HISS gives ZnCd2Se3(10-10) surface (P31m) (12.6 Å thick film) a computed Eg^dir of 2.727 eV. When bulk ZnCd2Se3 (alloy, P63mc) is measured, the band gap is 1.99 eV (295 K, photoluminescence).
PBEsol gives β-TaNO(100) surface (P21/c) (14.7 Å thick film) a surface energy per unit area of 1.42 J/m².
HSE06 predicts that the (010) surface of AlCu (P21/m) (8.0 Å film) has a density of states N(E) averaged over approximately EF ± 0.2 eV of 0.264 states/eV per atom.
r²SCAN predicts that Bi2PdLa(100) surface (P4/nmm) (9.3 Å thick film) has a vacuum work function of 3.72 eV.